formula, space group, case, lab value, theory, remark, result
ordered Ta₁.₅Nb₀.₅MoCN₂, P3m1, -, -, DFT-r2SCAN, -, mass density 11.75 g cm⁻³; energy relative to the most stable decomposition products 69 meV per atom; cohesive energy per atom 7.22 eV per atom; density of states at the Fermi level 0.14 per eV per atom
GaAl(H2S)BrCl5·H2O, P1, -, -, r2SCAN+rVV10, -, formation enthalpy -1.19 eV per atom
Ga₂Se₅, C2, (10-1) slab, -, DFT-r2SCAN, -, surface energy 0.05 J m-2
BeMgS₂, Pna2₁, temperature: 300, -, Boltzmann equation in the hybrid HSE06, -, "HSE06-BTE ⟨κ_l⟩ at 300 K 19.16 W/(m·K); phonon thermal conductivity κ_ph at 300 K in the direction of poorest heat conduction, calculated with HSE06 18.1 W/(m·K); highest-to-lowest directional ratio of lattice thermal conductivity κ_l at 300 K obtained by solving the BTE with HSE06 1.16; HSE06-BTE average phonon linewidth normalized by frequency at 300 K 0.65 %; κ_C/(κ_P + κ_C) at 300 K (phonon BTE, HSE06) 1.10 %"
rhombohedral LaFeO3, R-3c, (10-14) surface, -, DFT-r2SCAN, -, E_vac − E_VBM 5.25 eV
Bi₂SnCs₅P, Pnma, -, -, r2SCAN+rVV10, -, K_0 15 GPa
Cs2Rb8Cr11Te16, P1, (01-1) surface, -, DFT-r2SCAN, perhaps lowered by a distortion, surface energy 0.23 J m-2
Ga₂ZnFe, P4₂/mnm, -, -, DFT-r2SCAN, -, magnetic moment per atom 0.00 Bohr magnetons per atom
InSb₂, P-3m1, (11-20) slab, -, DFT-r2SCAN, perhaps lowered by a distortion, surface energy 0.33 J m-2
AlMnBiO₅, Pbam, -, -, r2SCAN+U, -, mean atomic volume 11.1 A^3/atom
InAlP2, Pna21, -, "InAlP2 (alloy, F-43m): refractive index = 2.9251 (film, at 1735.21 nm, spectroscopic ellipsometry at 1.735 µm)", "HSEsol, of the electrons alone, at long wavelengths", -, birefringence 0.063; optical index n 2.853
Tl₁₁Nb₃O₁₅Te, R3, -, -, DFT-HSE06, -, formation enthalpy -1.40 eV per atom
Pd₄Mg₄LiGeSb₃, Pmm2, -, -, r2SCAN+rVV10, -, computed electronic band gap 0.00 eV
BiAl₂P, I-42d, -, -, HSE06+D3, -, mean atomic volume 24.4 A^3/atom
MoO₃, Pc, -, MoO3 (Pnma): formation enthalpy = -174 kcal/mol (298 K), r2SCAN+U, -, formation enthalpy -1.90 eV per atom
VRe, Pm-3m, -, -, DFT-r2SCAN, -, "⟨ε_2^inter⟩ (λ = 800–2500 nm) 58.5; volume-normalized absorption cross-section of a small spherical particle in water, averaged over λ = 700–1350 nm 4.6 μm² per μm³; volume-normalized absorption cross-section of a small spherical particle in water, averaged over λ = 400–700 nm 9.1 μm² per μm³"
AcZn2, P63/mmc, -, -, DFT-r2SCAN, -, mean atomic volume 25.4 A^3/atom
imiterite (HgAg₂S₂), P2₁/c, (011) slab, -, DFT-r2SCAN, -, surface energy 0.29 J m-2
AlScO₃, P6₃/mmc, (10-11) slab, -, DFT-r2SCAN, -, surface energy 1.62 J m-2
Zn3Be11S13, P1, -, -, DFT-HSE06, -, computed electronic band gap 2.44 eV
defect chalcopyrite Ga₂CdTe₄, I-4, -, -, r2SCAN+rVV10, -, shear modulus 18 GPa; Young's modulus E 46 GPa
NbNOF₆, P4₂cm, (112) slab, -, r2SCAN+rVV10, -, surface energy 0.26 J m-2
Al₂GaC, P3m1, -, -, DFT-r2SCAN, -, formation enthalpy -0.06 eV per atom
Sr2CdTeO6, P21/c, -, -, "an optimally tuned hybrid (PBE-based, with a spin-orbit correction)", -, computed difference between the minimum direct gap and the fundamental gap with the optimally tuned hybrid functional 0.04 eV